With r2SCAN, we obtain for MoN in P6<sub>3</sub>/mmc (+1.2% equibiaxial strain in (11-20)) (remark: without LO-TO splitting) a maximum zone-center phonon frequency (no LO-TO splitting) of 578 1/cm.
With r2SCAN, we obtain for SrBiPO<sub>6</sub> in P312 (with the lattice vectors of BaBiPO<sub>6</sub>) (remark: without LO-TO splitting) a maximum zone-center phonon frequency (no LO-TO splitting) of 678 1/cm.
In the lab, C (diamond, Fd-3m) shows a highest zone-centre phonon of 1331 cm⁻¹ (Raman). Calculations on C in R-3m with GFN1-xTB (tight binding) (remark: doubtful: the k-mesh, or the interpolation on it, may be too coarse; without LO-TO splitting) yield a maximum zone-center phonon frequency (no LO-TO splitting) of 1516 1/cm.
In experiments on unstrained SiS2 (bulk chain structure of edge-sharing tetrahedra, Ibam), the highest zone-centre phonon is 630 cm⁻¹ (Raman). Calculations on CdI2-type SiS<sub>2</sub> in P-3m1 (uniaxial strain ∥ [11-20]: -0.5%) with optB88-vdW (remark: without LO-TO splitting) yield a maximum zone-center phonon frequency (no LO-TO splitting) of 552 1/cm.
With SevenNet-0 (machine-learned potential), we obtain for MgCd<sub>2</sub>ZnSO<sub>3</sub> in Pm (uniaxial strain ∥ [010]: +0.8%) (remark: without LO-TO splitting) a maximum zone-center phonon frequency (no LO-TO splitting) of 486 1/cm.
With HSE06, we obtain for TiTaMnNi in F-43m (with the lattice vectors of TiTaMnIr) (remark: without LO-TO splitting) a maximum zone-center phonon frequency (no LO-TO splitting) of 258 1/cm.
With PBEsol, we obtain for TiGe in P2<sub>1</sub>3 (remark: without LO-TO splitting) a maximum zone-center phonon frequency (no LO-TO splitting) of 300 1/cm.
Measurements on Cs2NaInCl6 (Fm-3m) find a highest zone-centre phonon of 292 cm⁻¹ (powder, Raman spectroscopy). With PET-OMAD-S (machine-learned potential), we obtain for Cs2NaInCl6 in Fm-3m (remark: without LO-TO splitting) a maximum zone-center phonon frequency (no LO-TO splitting) of 285 1/cm.